First-principles data

When Ca$_{2}$BaSeO$_{6}$ (R$\bar{3}$) is calculated with PBEsol, the computed band gap is 2.57 eV.

We ran SevenNet-l3i5 (machine-learned potential) on AuLaOSe (P4/nmm) and found that its volume is 20.3 Å³/atom.

We ran BEEF-vdW on GaIn$_{2}$Ca$_{3}$ (Cmmm) and found that its density of states within about 0.2 eV of the Fermi level is 0.475 states/eV per atom.

When the platinum mercury fluoride PtHgF6 (R-3) is calculated with PBEsol+U, the volume is 14.2 Å³/atom.

When In$_{2}$CaO$_{4}$ (Cmcm) (in the unit cell of CaSc$_{2}$O$_{4}$) is calculated with OFR2, the computed smallest direct gap is 2.322 eV. In the lab, unstrained In2CaO4 (Pnma) shows a band gap of 3.2 eV (powder, approximate, RuO2-loaded photocatalyst).

When TaNi2Si2 (I4/mmm) (on the lattice of HfNi2Si2) is calculated with HSE06, the lowest optical phonon at the zone centre (negative if imaginary) is 82.26 cm⁻¹.

We ran SCAN+rVV10 on CdBeSSe (Pmc2$_{1}$) and found that its mean electron mass is 0.21 m_e.

When Nb$_{3}$WC$_{3}$ (R3m) is calculated with r2SCAN, the resistivity from phonons at 300 K (in the basal plane) is 36.25 μΩ cm, the resistivity from phonons at 300 K (along c) is 60.03 μΩ cm, the electron-phonon coupling constant λ is 0.504 and the electrons' mean free path at 300 K is 4.118 nm.

We ran r2SCAN on Ti4Ir3PtGe4 (P-43m) and found that its volume is 17.4 Å³/atom.

We ran MVS on Na$_{2}$SbInTe$_{4}$ (P2/m) and found that its mean electron mass is 0.32 m_e.

When In$_{4}$SiO$_{8}$ (C2/m) is calculated with r2SCAN (remark: doubtful: two programs disagree under PBEsol), the lattice constant a is 13.22 Å.

When CsO4I (I41/amd) is calculated with HSE06, the density is 3.848 g/cm³, the mean distance to the nearest neighbour is 1.995 Å, the lattice constant a is 6.139 Å and the mean distance from I to its 4 nearest neighbours is 1.764 Å. Experimentally, CsO4I (Pnma) has a density of 4.259 g/cm³ (288 K).

We ran BEEF-vdW on Zn$_{3}$HgS$_{3}$Se (R3m) (remark: without LO-TO splitting) and found that its top optical phonon is 316 cm-1.

We ran HSE12s on Nb$_{3}$B$_{4}$ (Immm) and found that its lowest optical phonon at the zone centre (negative if imaginary) is 206.3 cm⁻¹.

We ran r2SCAN on Ga$_{2}$In$_{3}$P$_{2}$Sb$_{3}$ (C2) ((010) in-plane biaxial strain of +1.6%) and found that its energy relative to the unstrained cell is 3.784 meV/atom and its mean in-plane stress, positive in tension is 1.300 GPa.

When AgLaOS (P4/nmm) is calculated with r2SCAN, the volume is 18.8 Å³/atom. Experimentally, AgLaOS (P4/nmm) has a volume of 18.53 Å³/atom (diffraction).

When Co$_{2}$CaSi$_{2}$ (I4/mmm) (uniaxially strained by +3% along [110]) is calculated with PBEsol, the lowest optical phonon at the zone centre (negative if imaginary) is 197.9 cm⁻¹.

We ran LAK on AlTa (P2$_{1}$3) and found that its density of states within about 0.2 eV of the Fermi level is 0.725 states/eV per atom.

We ran r2SCAN+rVV10 on Zn$_{2}$Cu$_{4}$La (I4/mmm) and found that its energy of formation is -0.20 eV/atom.

We ran HSE06 on AlCo$_{4}$Si$_{3}$ (Im$\bar{3}$m) and found that its volume is 10.6 Å³/atom.

We ran vdW-DF3-opt2 on RuO$_{4}$ (I$\bar{4}$2m) (at p = 1.5 GPa) and found that its volume is 14.0 Å³/atom.

We ran HSE06 on WTiCN (Amm2) and found that its computed band gap is 0.00 eV.

We ran PET-OMat-S (machine-learned potential) on CdNiRhSc (F$\bar{4}$3m) and found that its longitudinal speed of sound in a polycrystal is 4.622 km/s, its transverse speed of sound in a polycrystal is 2.155 km/s and its elastic Debye temperature is 286.2 K.

We ran r2SCAN+rVV10 on In$_{2}$Co$_{3}$Ge$_{2}$ (Immm) and found that its volume is 14.8 Å³/atom.